{"compound": "CaH2F2", "space_group": "#205", "method": "DFT-r2SCAN", "V/N [A^3/atom]": 9.0}
{"compound": "LiTlSe", "space_group": "P4/nmm", "method": "a calculation of effective masses (r2SCAN on HSE06's structure, without spin-orbit coupling)", "lowest hole effective mass in any crystal direction [m_e]": 0.77, "highest hole effective mass in any crystal direction [m_e]": 3.32, "separation ΔE between the top valence band and the next lower band at the hole band edge [eV]": 0.84, "smallest splitting between the lowest and next conduction bands near the conduction band minimum [eV]": 2.99, "minimum VB1–VB2 splitting over states near the VBM [eV]": 0.28, "mean m* of the heavier charge carrier (r²SCAN) [m_e]": 1.03}
{"compound": "Ti2Sn", "space_group": "#11", "method": "DFT-r2SCAN", "V/N [A^3/atom]": 19.3, "experiment": "Ti2Sn (P63/mmc): volume 17.81 Å³/atom (diffraction)"}
{"compound": "BaPdO2", "space_group": "Cmcm", "method": "r2SCAN+rVV10", "crystallographic density D_x [g/cm^3]": 6.62, "decomposition energy ΔE_d (compound minus competing phases) [meV atom⁻¹]": 34, "E_coh [eV/atom]": 4.92}
{"compound": "RbInH4", "space_group": "#88", "method": "DFT-PBEsol", "formation energy [eV/atom]": -0.07}
{"compound": "MoGeSi", "space_group": "#129", "method": "r2SCAN+rVV10", "magnetic moment [μB per atom]": 0.00}
{"compound": "ScMgZr", "space_group": "#99", "method": "DFT-r2SCAN", "formation energy [eV/atom]": 0.00}
{"compound": "Ra2AuHg", "space_group": "#225", "method": "DFT-PBEsol", "Allen–Dynes logarithmic average frequency [meV]": 5.2, "λ_L (clean limit) [nm]": 50, "clean-limit coherence length [nm]": 277, "superconducting gap variation over the Fermi surface [%]": 30, "twice the first moment of the Eliashberg function α²F(ω) [meV²]": 25}
{"compound": "CuAl8", "space_group": "I4/mmm", "method": "DFT-r2SCAN", "formation energy [eV/atom]": -0.04}
{"compound": "PdBrCl", "space_group": "P21/c", "method": "DD-r2SCANH with spin-orbit coupling", "DD-r2SCANH minimum direct gap minus fundamental gap [eV]": 0.05}
{"compound": "ordered K0.5Li2.5Sn", "space_group": "#166", "method": "DFT-r2SCAN", "magnetic moment [μB per atom]": 0.00}
{"compound": "In6Te2Se7", "space_group": "#8", "method": "r2SCAN+rVV10", "magnetic moment [μB per atom]": 0.00}
{"compound": "Cs3Sn2H4F7", "space_group": "#12", "method": "r2SCAN+rVV10, calibrated", "¹¹⁹Sn Mössbauer isomer shift [mm/s]": 0.89}
{"compound": "LuGe", "space_group": "Cmcm", "method": "DFT-r2SCAN", "formation energy [eV/atom]": -0.88}
{"compound": "SbIO6", "space_group": "#148", "method": "DFT-r2SCAN", "ω_max(Γ) without LO-TO splitting [cm-1]": 830, "strongest Raman mode frequency [cm-1]": 326, "Raman scattering efficiency of the strongest peak above 50 cm⁻¹ [10⁻⁹ per cm and steradian]": 1139.8, "combined scattering efficiency of all Raman peaks above 50 cm⁻¹ (longitudinal optical phonons omitted) [10⁻⁹ per cm and steradian]": 1575.2, "integrated intensity of the strongest Raman peak relative to the total above 50 cm⁻¹ (LO modes excluded) [%]": 72}
{"compound": "VO2F", "space_group": "Cc", "method": "DFT-r2SCAN", "crystallographic density D_x [g/cm^3]": 3.44, "E_coh [eV/atom]": 5.45}
{"compound": "LaMgCu", "space_group": "#189", "method": "DFT-PBEsol", "ρ(300 K) [micro-ohm cm]": 83.4}
{"compound": "Ba2(IO3)(OH)3", "space_group": "P31m", "method": "DFT-r2SCAN", "ε_elec from r2SCAN": 3.36}
{"compound": "FeZn2H6", "space_group": "#225", "method": "r2SCAN with independent particles and r2SCAN's gap, where absorption reaches 1 per μm", "E(α = 1 μm⁻¹) [eV]": 3.02}
{"compound": "BiNbO4", "space_group": "Cc", "method": "r2SCAN+rVV10", "formation energy [eV/atom]": -2.34}
{"compound": "CaMg", "space_group": "#221", "method": "DFT (LDA)", "V/N [A^3/atom]": 28.7}
{"compound": "MgAl2GeAs4", "space_group": "I-4", "method": "an independent-particle absorption spectrum (r2SCAN+rVV10, shifted to HSE06's gap)", "maximum theoretical power conversion efficiency (PCE) of a solar absorber layer 100 nm thick [%]": 17.5, "589 nm birefringence": 0.050, "RI at 589 nm": 3.54, "computed optical absorption edge minus bandgap [eV]": 0.22}
{"compound": "K2HgF2", "space_group": "#139", "method": "an independent-particle absorption spectrum (r2SCAN+rVV10, shifted to HSE06's gap)", "high-frequency dielectric constant ε_∞ in the independent-particle approximation": 3.51, "static birefringence Δn (IPA)": 0.269, "index of refraction n(λ → ∞) at the independent-particle level": 1.87, "variation of the optical absorption onset with polarisation [eV]": 1.59, "computed optical absorption edge minus bandgap [eV]": 1.79}
{"compound": "WPdP8", "space_group": "P-31c", "method": "DFT-r2SCAN", "crystallographic density D_x [g/cm^3]": 5.80, "decomposition energy ΔE_d (compound minus competing phases) [meV atom⁻¹]": 33, "E_coh [eV/atom]": 4.18, "Fermi-level density of states [per eV per atom]": 0.10}